Within HSE06, PbCdSnS3 (P3m1) (biaxially strained by -1.5% in the (0001) plane) is found to have a volume per atom of 23.4 Å³ per atom.

Within r²SCAN, Al4SiC4 (P63mc) (+0.75% biaxial strain in the (0001) plane) is found to have a volume per atom of 11.3 Å³ per atom. As measured, unstrained Al4SiC4 (P63mc) has a volume of 11.20 Å³/atom (298 K, diffraction).

Pb4SnSTe4 (R3m) was studied in PBEsol, where its K_0 equals 48 GPa.

Within HSE06, VNbO4 (Cmm2) is found to have a magnetic moment of 0.33 Bohr magnetons per atom.

Within PET-MAD-S 1.6 (machine-learned potential), MgK2ZnH6 (Fm-3m) is found to have a K_0 of 44 GPa.

Within HSE06, Hf2V3Pt (R-3m) is found to have a lowest ω_opt(Γ) (< 0 if imaginary) of 111.8 cm-1.

Sr2Ru4Ge2AsP (Amm2) (biaxially strained by -2% in the (100) plane) was studied in r²SCAN, where its volume per atom equals 18.3 Å³ per atom.

Within PBEsol, Li2TlSb (Fm-3m) is found to have a formation energy of -0.44 eV per atom.

Within SOGGA11-X, zinc-blende CdS (F-43m) is found to have a calculated E_g^dir of 3.879 eV. Experiment gives it a band gap of 2.42 eV (sphalerite, 298 K).

HfSnS4 (I-4) was studied in PET-OMat-S (machine-learned potential), where its single-crystal elastic constant C44 equals 9.42 GPa, its Poisson's ratio (Hill) equals 0.225, its longitudinal sound speed in the polycrystalline material equals 2.255 km s⁻¹, its shear sound speed (polycrystalline) equals 1.343 km s⁻¹ and its elastic-constant Debye temperature T_D equals 140.4 K.

SrCaAu2Ga2 (P-3m1) was studied in PBEsol, where its K_0 equals 61 GPa.

Within r²SCAN, BaSr3O4 (Cmmm) is found to have a volume per atom of 18.2 Å³ per atom.

Within r²SCAN, YSc2In3Te6 (C2/m) is found to have a unit-cell parameter a of 7.444 Å, a lattice parameter b of 12.88 Å, a c-axis length of 8.362 Å, a ρ_calc of 5.592 g/cc, an average distance from each atom to its closest neighbor of 3.067 Å and a β (conventional cell) of 107.2 degrees.

Hf3Sn (Pm-3n) was studied in r²SCAN, where its formation energy equals -0.24 eV per atom.

Within TASK, RaBi2O6 (P-31m) is found to have a directional harmonic mean hole mass ⟨1/m_h*⟩⁻¹ of 1.818 m_e.

Within DD-PBE0, BaCaSbF (P4/nmm) (with the lattice vectors of BaCaAsF) is found to have a calculated E_g^dir of 1.982 eV.

Within optB86b-vdW, Sc4CS3 (I4/mmm) is found to have a volume per atom of 16.4 Å³ per atom.

Within r²SCAN, TaCo2Cu (P4/mmm) is found to have a ρ_ab (phonon-limited, 300 K) of 9.899 μΩ·cm, a phonon-induced electrical resistivity in the c direction at room temperature of 9.868 μΩ·cm, a λ of 0.069 and an electron mean free path λ (300 K) of 37.90 nm.

Within LDA, MnGa2Se4 (I-4) (biaxially strained by -1.2% in the (001) plane) is found to have a largest single-site spin moment (m_max) of 3.948 μ_B, an elastic strain energy of 1.146 meV per atom and a mean in-plane stress σ_∥ (positive = tensile) of -0.643 GPa. Experimentally, unstrained MnGa2Se4 (I-4) has an ordered moment of 4.8 μB (for Mn, neutron powder diffraction at 4.2 and 3 K).

Within r²SCAN, CaVBr5Cl (P1) (remark: doubtful: it includes the strain energy of another functional's geometry) is found to have a formation energy of -1.61 eV per atom.

MgSnO3 (P21/m) (+3% biaxial strain in the (001) plane) was studied in HSE06+D3(BJ) (remark: without LO-TO splitting), where its highest phonon wavenumber at q = 0 (without LO–TO splitting) equals 767 cm-1.

Within r²SCAN, ZrTi2N3 (P4/mmm) is found to have a unit-cell parameter a of 3.099 Å, a c-axis length of 13.10 Å, a ρ_calc of 6.042 g/cc and an average distance from each atom to its closest neighbor of 2.126 Å.

Te4Sb3AsCl4 (Cm) was studied in DSH, where its calculated energy gap equals 1.15 eV.

Within r²SCAN, MgCdO2 (I-42d) is found to have a directional harmonic mean hole mass ⟨1/m_h*⟩⁻¹ of 1.029 m_e, a Hill shear modulus of 32.10 GPa, an E_VRH of 88.29 GPa, a single-crystal elastic constant C11 of 144.6 GPa and a single-crystal elastic constant C12 of 109.3 GPa.

Within PET-MAD-S 1.6 (machine-learned potential), SrMg2PAs (P3m1) is found to have a K_0 of 50 GPa.

Ti2MoSb (P4/mmm) was studied in r²SCAN, where its ρ_ab (phonon-limited, 300 K) equals 39.10 μΩ·cm, its phonon-induced electrical resistivity in the c direction at room temperature equals 23.27 μΩ·cm, its λ equals 0.445 and its electron mean free path λ (300 K) equals 4.345 nm.

Within PET-OMAD-S (machine-learned potential), hcp Al (shear strain of +1.2% between the [1-100] and [0001] directions) is found to have a lowest ω_opt(Γ) (< 0 if imaginary) of 140.3 cm-1.

Within PBEsol, SrMoO3 (C2/m) is found to have a volume per atom of 12.3 Å³ per atom.

La5Ag (P4/mmm) (biaxially strained by +1% in the (110) plane) was studied in PET-OMat-S (machine-learned potential), where its lowest ω_opt(Γ) (< 0 if imaginary) equals 39.56 cm-1.

Within SCAN, W2AlSi3 (P4mm) is found to have a volume per atom of 13.7 Å³ per atom.

La2PdCuGe2 (P-6m2) was studied in r2SCAN+SOC, where its density of states within about 0.2 eV of the Fermi energy equals 0.487 states/eV per atom.

NaIrTe2 (P63/mmc) was studied in HSE06 (remark: without LO-TO splitting), where its highest phonon wavenumber at q = 0 (without LO–TO splitting) equals 191 cm-1.